When trigonal Ge3Sn2C3 (P3m1, No. 156) (+1.2% uniaxial deformation along [0001]) is calculated with rev-vdW-DF2, the cell parameter a is 3.002 Å, the lattice parameter c is 16.99 Å, the calculated density is 6.153 g/cc, the avg. NN distance rNN is 2.067 Å, the distance from tin to the closest atom in its first coordination shell is 2.221 Å and the longest Sn bond length in the first coordination shell is 3.002 Å.
When monoclinic Bi2AuCuS4 (Pm, No. 6) ((001) biaxial strain, ε = +1.5%) is calculated with GGA-PBEsol, the strain-induced change in total energy is 3.138 meV per atom and the mean biaxial stress (tension positive) is 1.543 GPa.
When rhombohedral ZnSnAsSb (R3m, No. 160) (-2% uniaxial deformation along [1-100]) is calculated with r2SCAN+SOC, the near-Fermi-level density of states (DOS, window half-width ≈ 0.2 eV) is 0.032 states/eV per atom.
When orthorhombic Li12Mn4SO11 (Amm2, No. 38) is calculated with HSE (remark: not the ground state), the maximum local spin moment is 3.154 μB.
We ran r²SCAN on tetragonal Ba2TiSnO6 (P4/mmm, No. 123) (uniaxial [001] strain of +2.4%, laterally clamped) and found that its calculated energy band gap is 2.17 eV.
We ran WC on GaAlN2 (P4/mmm) (+1.6% biaxial strain in the (001) plane) and found that its average volume per atom is 9.1 Å³/atom.
We ran r²SCAN on rhombohedral ScGa2AlSe6 (R3, No. 146) (remark: doubtful) and found that its average electron effective mass is 0.44 m_e.
We ran PET-OMat-S (machine-learned potential) on tetragonal MoFeGa2Ge2 (P-4m2, No. 115) (-0.8% uniaxial deformation along [100]) and found that its strain-induced change in total energy is 0.079 meV per atom and its uniaxial normal stress (compression negative) is -0.273 GPa.
We ran GGA-PBEsol on GaAlSb2 (R3m) (-2.25% uniaxial strain along [0001]) and found that its average strain perpendicular to the loading direction is 0.509 %.
We ran GGA-PBE on B20 CrSi (uniaxial [111] strain of +1.5%, laterally clamped) and found that its near-Fermi-level density of states (DOS, window half-width ≈ 0.2 eV) is 1.057 states/eV per atom.
We ran HSEsol on rhombohedral InGaMgO4 (R3m, No. 160) and found that its calculated Eg (direct) is 3.502 eV.
In the lab, LiH2N (I-4) shows a volume of 8.13 Å³/atom (diffraction). When LiH2N (Pccn) is calculated with PBE+D3, the average volume per atom is 7.2 Å³/atom.
Experiment gives NbN (P-6m2) a = 2.95, c = 2.772 Å (WC type, N-deficient, NbN0.80-NbN0.90). Experiment gives NbN (hexagonal) a density of 8.4 g/cm³. When WC-type NbN (P-6m2, No. 187) is calculated with GGA-PBE, the calculated density is 8.111 g/cc, the avg. NN distance rNN is 2.236 Å, the cell parameter a is 2.961 Å, the lattice parameter c is 2.882 Å and the average Nb-site bond length (6 nearest neighbors) is 2.236 Å.
We ran GGA-PBE on orthorhombic TiMoSi4 (F222, No. 22) (+4.5% uniaxial deformation along [001]) and found that its calculated energy band gap is 0.00 eV.
We ran GGA-PBE on orthorhombic TiRh2CuAl8 (Cmmm, No. 65) and found that its near-Fermi-level density of states (DOS, window half-width ≈ 0.4 eV) is 0.389 states/eV per atom.
We ran AM05 on YScIn2N4 (R-3m) and found that its hole conductivity effective mass (directional harmonic mean) is 0.411 m_e.